Computed values

With HSE06+D3, we obtain for PbBr2 [Pca21, No. 29] a cell volume per atom of 32.0 A^3/atom. Experimentally, PbBr2 (Pnma) has a volume of 30.34 Å³/atom (diffraction).
Calculations on CaMg2B30C6N24 [P-3, No. 147] with r²SCAN yield a cell volume per atom of 9.5 A^3/atom.
With r2SCAN+rVV10, we obtain for AcCuTeS [P21/c, No. 14] a cell volume per atom of 25.0 A^3/atom.
Calculations on RbKCuVSe4 [C2/c, No. 15] with HSE yield a computed electronic band gap of 1.94 eV.
Calculations on Al4Sb3As [P63mc, No. 186] with r2SCAN+rVV10 yield a B0 of 61 GPa.
Calculations on SrZrB2S6 [R-3, No. 148] with r²SCAN yield a magnetization M of 0.00 μB per atom.
With r²SCAN, we obtain for Ca4Cu3Ga [Amm2, No. 38] (element: H) an average binding energy of interstitial H of 0.540 eV per atom, a ΔV/V0 on H insertion of 3.9 %, a moles of H atoms taken up per mole of host formula units of 4 and a decomposition energy after filling with hydrogen (negative if stable) of 159 meV per atom.
Calculations on HfNi12In2Ga13 [I-4m2, No. 119] with r2SCAN+rVV10 yield a cell volume per atom of 13.8 A^3/atom.